Computed values

| formula | symmetry | method | remark | result | lab value |
|---|---|---|---|---|---|
| Ba$_{9}$Sc$_{2}$Hf$_{6}$O$_{23}$F$_{2}$ | I4/mmm, no. 139 | HSE06 | - | calculated min. direct gap 4.42 eV | - |
| lithium metaarsenate | R3c, no. 161 | HSE06 | - | calculated min. direct gap 3.63 eV; volumetric mass density 5.13 g/cm3; formation energy ΔE$_{cp}$ relative to the most competing phases 161 meV per atom | LiAsO3 (C2/c): density 3.66 g/cm³ (single crystal, pycnometry) |
| bismuth niobate | C2/c, no. 15 | HSE06 | - | calculated min. direct gap 3.81 eV | BiNbO4 (P-1): optical gap 3.36 eV (at an unstated temperature, by diffuse reflectance, on a polycrystal) |
| manganese(IV) selenite | P2$_{1}$/c, no. 14 | HSE06 | - | calculated min. direct gap 3.49 eV; volumetric mass density 4.04 g/cm3; formation energy ΔE$_{cp}$ relative to the most competing phases -45 meV per atom | - |
| Ba$_{3}$Ge$_{4}$Te | I4/mcm, no. 140 | HSEsol | - | calculated min. direct gap 0.84 eV; calculated electronic band gap E$_{g}$ with SOC included 0.84 eV; volumetric mass density 5.32 g/cm3; formation energy ΔE$_{cp}$ relative to the most competing phases 32 meV per atom | - |
| pyrochlore yttrium hafnate | Fd$\bar{3}$m, no. 227 | PBEsol | - | calculated min. direct gap 3.02 eV | - |
| DyPaO4 | I41/a | HSE06 | 4f levels left out | calculated min. direct gap 4.78 eV | - |
| PrSmAl2O6 | R32 | HSE06 | 4f levels left out | calculated min. direct gap 5.89 eV | - |
| Sr2ScGaO5 | Ima2 | HSEsol | - | calculated min. direct gap 4.53 eV; calculated electronic band gap E$_{g}$ with SOC included 4.53 eV; volumetric mass density 4.95 g/cm3; formation energy ΔE$_{cp}$ relative to the most competing phases -29 meV per atom | - |
| YAgPd$_{6}$O$_{8}$ | Pm$\bar{3}$, no. 200 | HSE06 | - | calculated min. direct gap 0.52 eV; calculated electronic band gap E$_{g}$ with SOC included 0.44 eV | - |
| ZnAl$_{4}$As$_{4}$Se | R3m, no. 160 | HSE06 | - | calculated min. direct gap 2.48 eV; calculated electronic band gap E$_{g}$ with SOC included 2.03 eV | - |
| (NH$_{4}$)$_{3}$NaSn$_{4}$F$_{12}$ | P1, no. 1 | HSE06 | - | calculated min. direct gap 5.00 eV; calculated electronic band gap E$_{g}$ with SOC included 4.99 eV | - |